[SevenNet-0 (machine-learned potential)] Pd₂Pt₂Cu [Cmcm, #63]: mean atomic volume = 14.8 Å3/atom
[PBEsol+D3] PbSr₄O₅ [C2/m, #12] (remark: doubtful): electron band mass = 0.91 m₀
[PBEsol] TbCuAs₂ [P4/nmm, #129]: mean atomic volume = 17.9 Å3/atom; vs measured: volume 18.83 Å³/atom (293 K, diffraction)
[PET-OMat-S (machine-learned potential)] FeNiAg₂ [P4mm, #99]: elastic stiffness constant C44 = 52.98 GPa, Poisson's ratio (Voigt–Reuss–Hill average) = 0.347, longitudinal sound velocity v_l (polycrystalline) = 4.158 km/s, transverse elastic wave velocity in the polycrystal = 2.012 km/s, θ_D from the mean sound velocity = 275.6 K
[HSE06+D3(BJ)] HfSnSe2Te2 [Cm]: mean atomic volume = 27.3 Å3/atom
[WC] ZnTiGa₂ [P4/mmm, #123]: elastic stiffness constant C13 = 69.65 GPa, elastic stiffness constant C33 = 223.5 GPa, elastic stiffness constant C44 = 76.96 GPa, Poisson's ratio (Voigt–Reuss–Hill average) = 0.230, longitudinal sound velocity v_l (polycrystalline) = 5.590 km/s, transverse elastic wave velocity in the polycrystal = 3.312 km/s
[HISS+SOC] Ag₃BiO₄ [P1, #1]: calculated bandgap = 0.00 eV
[mBEEF] NbCo₄Ga₃ [I4/mmm, #139]: mean density of states in a window of roughly ±0.2 eV centred on E_F = 0.300 states/eV per atom, spin polarization ratio near the Fermi energy = 6.63 %, maximum atom-resolved spin moment = 0.827 μ_B
[HSE06] NbV₂W₉ [Immm, #71], applied [010]–[001] shear of +1.8%: mean density of states in a window of roughly ±0.4 eV centred on E_F = 0.350 states/eV per atom, strain energy per atom = 1.767 meV/atom, stress in shear = 2.058 GPa
[HSE06@PBE] NaMgSb [P4/nmm, #129], [110] axis strained uniaxially by +2%: calculated E_g (direct) = 1.741 eV
[AM05] CoPtNi₆Si₈ [Pm, #6]: mean density of states in a window of roughly ±0.4 eV centred on E_F = 0.275 states/eV per atom
[r2SCAN] alpha-PbO₂, [001] axis strained uniaxially by -0.8%: distance from oxygen to the furthest atom in its first coordination sphere = 2.245 Å, average strain perpendicular to the loading direction = 0.252 %